Compound & Symmetry & Case & Functional & Remark & Result & experiment \\
\hline
Lu4GaNbO10 & Cc & - & GGA-PBE & doubtful & hole effective mass (harmonic mean over directions) 6.079 m0 & - \\
Sr$_4$CuCoN$_4$ & C2/m & (001) biaxial strain, ε = +0.5% & r²SCAN & - & strain energy 0.338 meV atom⁻¹; ⟨σ$_∥$⟩ (tension positive) 0.710 GPa & - \\
SnSb$_2$S$_2$Te$_2$ & R3m & (0001) biaxial strain, ε = +2.4% & rev-vdW-DF2 & - & ε$_⊥$ (normal to the (0001) plane) -2.646 % & - \\
TaSnS$_3$Se & - & nanosheet, biaxially strained in plane by +1% & r²SCAN & doubtful & work function 5.46 eV & - \\
LiNbO3-type manganese metastannate & - & (0001) biaxial strain, ε = -1.5% & rigid-ion Morse (force field) & - & average volume per atom 11.6 A^3/atom & unstrained MnSnO3 (R-3): volume = 12.02 Å³/atom (diffraction) \\
MoTi7N8 & P2/m & - & GFN1-xTB (tight binding) & - & frequency of the lowest Γ-point optical mode (negative values denote imaginary frequencies) -91.97 1/cm & - \\
Hf$_2$ZrTi$_2$N$_5$ & R3m & - & DFT-LDA & - & density of states within about 0.2 eV of the Fermi energy 0.337 states/eV per atom & - \\
BiCuSeO & P4/nmm & -3% (110) biaxial strain, out-of-plane dimension fixed & r²SCAN & - & hole effective mass (harmonic mean over directions) 0.431 m0 & unstrained BiCuSeO (P4/nmm): hole mass = 0.6 m_e (powder) \\
Ni$_2$SeTe & - & nanosheet, uniaxially strained by +2.4% along a shortest lattice vector & GGA-PBE & doubtful & work function 4.90 eV & - \\
LuSc$_4$N$_5$ & I4/m & - & GGA-PBEsol & doubtful & G$_{Hill}$ 163.1 GPa; Hill-averaged Young's modulus 387.0 GPa; elastic stiffness constant C$_{11}$ 422.9 GPa; elastic stiffness constant C$_{12}$ 98.42 GPa; elastic stiffness constant C$_{13}$ 98.50 GPa; elastic stiffness constant C$_{33}$ 417.5 GPa & - \\
TaWSe$_4$ & P-6m2 & - & rVV10 & - & formation enthalpy -0.58 eV per atom & - \\
Lu4TiO4Se4 & C2/m & - & GGA-PBEsol & - & average volume per atom 17.8 A^3/atom & - \\
Ga$_2$Al$_2$SbAs$_3$ & Cm & (010) biaxial strain, ε = +0.75% & HSE06@PBE & - & calculated direct gap E$_g$,dir 1.060 eV & - \\
rock-salt SnTe & Fm-3m & +1.6% uniaxial strain along [110] & r²SCAN & - & average volume per atom 32.5 A^3/atom & unstrained SnTe (Fm-3m): volume = 31.55 Å³/atom (diffraction) \\
WPb$_2$ & P6$_2$22 & P = 0.5 GPa & r²SCAN & - & density of states within about 0.2 eV of the Fermi energy 0.573 states/eV per atom & - \\
Pt$_2$AgCu$_3$ & Pm & - & EAM (force field) & without LO-TO splitting & highest-frequency Γ mode without LO–TO splitting 243 1/cm & - \\
Ga$_8$P$_3$As$_5$ & P2 & -0.75% axial strain in the [100] direction & GGA-PBEsol & - & hole effective mass (harmonic mean over directions) 0.135 m0; strain energy 0.524 meV atom⁻¹; tension-positive uniaxial stress -0.929 GPa & - \\
NaBa$_3$BiO$_6$ & R-3c & - & MACE-MPA-0 (machine-learned potential) & - & average volume per atom 18.1 A^3/atom & - \\
SiGe & P3m1 & (0001) biaxial strain, ε = -0.75% & GGA-PBEsol & - & lattice constant a 3.903 angstrom; cell parameter along the c axis 9.640 angstrom; density ρ 3.945 g/cm^3; average nearest-neighbor distance 2.378 angstrom; shortest Si nearest-neighbour distance 2.345 angstrom; longest Si bond length in the first coordination shell 2.404 angstrom & - \\
CrSe2 & P-3m1 & -1.5% biaxial strain in the (0001) plane & rev-vdW-DF2 & - & lattice constant a 3.434 angstrom; cell parameter along the c axis 5.729 angstrom; density ρ 5.959 g/cm^3; average nearest-neighbor distance 2.470 angstrom; shortest Se nearest-neighbour distance 2.470 angstrom; longest Se bond length in the first coordination shell 2.470 angstrom & unstrained CrSe2 (octahedral coordination, P-3m1): a = 3.399, c = 5.915 Å \\
P2Te3 & Pnma & -3% biaxial strain in the (100) plane & PBE+D3(BJ) & - & lattice constant a 10.55 angstrom; lattice constant b 3.723 angstrom; cell parameter along the c axis 12.54 angstrom; density ρ 5.995 g/cm^3; average nearest-neighbor distance 2.557 angstrom; shortest Te nearest-neighbour distance 2.536 angstrom & - \\
MgZnO$_2$ & Pmn2$_1$ & -2% axial strain in the [010] direction & GGA-PBE & without LO-TO splitting & highest-frequency Γ mode without LO–TO splitting 535 1/cm & - \\
CGe$_2$Si$_7$ & R3m & - & GGA-PBEsol & - & formation enthalpy 0.21 eV per atom & - \\
PbSn$_2$Se$_3$ & P-3m1 & -3% axial strain in the [0001] direction & GGA-PBEsol & - & avg. transverse strain ε$_T$ 1.091 % & - \\